DFT results

Mn4VFeTi2N2 in I4/mmm by DFT (PBEsol) → volume 10.7 Å³ per atom
Sr₂TeBr₂ in No. 166 by HSE06+D3 → volume 37.7 Å³ per atom
BaSn₂ in No. 191 by r2SCAN meta-GGA → density of states within about 0.2 eV of the Fermi level 0.492 states/eV per atom
Nb2MnFeIr2Al2 in P-4m2 by DFT (PBEsol) → density of states within about 0.2 eV of the Fermi level 0.264 states/eV per atom, spin polarisation near the Fermi level 70.59 %, largest spin moment on one atom 1.196 μB, magnetocrystalline anisotropy (positive for an easy axis) -0.036 meV/atom, magnetocrystalline anisotropy per volume (positive for an easy axis) -0.415 MJ/m³, orbital moment of the most magnetic element -0.010 μB
bcc elemental lead by DFT-LDA → volume 29.5 Å³ per atom [expt.: Pb (Fm-3m): volume 30.33 Å³/atom (diffraction)]
RbBrCl₂ in No. 166, -2% biaxial strain in the (0001) plane by PET-OMAD-S (machine-learned potential) → energy relative to the unstrained cell 2.343 meV/atom, mean in-plane stress, positive in tension -0.670 GPa
SrNiS₂O in No. 63 by PBEsol+DMFT → largest lasting moment of a d shell in the paramagnet 1.062 μB, largest instantaneous moment of a d shell 1.429 μB
NaHgS in No. 12, on the lattice of NaHgSe by PET-MAD-S 1.6 (machine-learned potential) → bulk modulus 12 GPa
Ti₂Rh₂Co₂ZnAl in No. 74 by MACE-MPA-0 (machine-learned potential) → shear modulus (Hill average) 74.38 GPa, Young's modulus (Hill average) 198.4 GPa, highest zone-centre vibration of the computed cell 349.2 cm⁻¹, energy relative to the P-4m2 order -23.11 meV/atom, Poisson's ratio (Hill average) 0.334, longitudinal speed of sound in a polycrystal 6.119 km/s
Ba₃GaAlSn₂ in No. 44 by r2SCAN meta-GGA → density of states within about 0.2 eV of the Fermi level 0.318 states/eV per atom, shear modulus (Hill average) 22.38 GPa, Young's modulus (Hill average) 54.96 GPa, Poisson's ratio (Hill average) 0.228, longitudinal speed of sound in a polycrystal 3.572 km/s, transverse speed of sound in a polycrystal 2.120 km/s
PbTa₇O₉ in No. 123 by DFT (PBEsol) → lowest optical phonon at the zone centre (negative if imaginary) -72.58 cm⁻¹
hexagonal delafossite ScCuO₂ by HSE06 hybrid DFT → computed smallest direct gap 3.796 eV [expt.: ScCuO2 (3-layer polytype, R-3m): optical gap 3.88 eV (powder, UV-vis absorption spectra)]
Nb₃VPt₈ in No. 71 by AM05 (remark: doubtful: it includes the strain energy of another functional's geometry) → formation energy -0.60 eV per atom
Cd3Zn2Te5 in Cm by r2SCAN meta-GGA → shortest distance from Zn to its first shell of neighbours 2.645 Å, longest distance from Zn to its first shell of neighbours 2.687 Å
chromium diboride in No. 65, spins up-down-up-down by DFT (PBEsol) → largest spin moment on one atom 1.152 μB, energy relative to the parallel start -26.02 meV per Cr atom, density of states within about 0.4 eV of the Fermi level 0.598 states/eV per atom [expt.: CrB2 (hexagonal C32 (AlB2-type), P6/mmm): ordered moment 0.5 μB (single crystal, for Cr, neutron scattering)]
NpSn₃ in No. 123 by r2SCAN meta-GGA → net magnetic moment 0.00 μB per atom